CaSrNCl in P-6m2, No. 187 was studied in r2SCAN+D4, where its static dielectric constant κ equals 12.9.
PtGe in Imm2 was studied in r²SCAN, where its cell volume per atom equals 19.0 Å3/atom. Experiment gives PtGe (Pnma) a volume of 16.08 Å³/atom (diffraction).